Calculated properties

## InB4N4P (R3m)
GGA-PBEsol results
mean atomic volume: 8.6 Å³/atom

## wurtzite magnesium telluride
r2SCAN+D3(BJ) results
mean atomic volume: 33.2 Å³/atom
expt.: volume 32.42 Å³/atom (diffraction)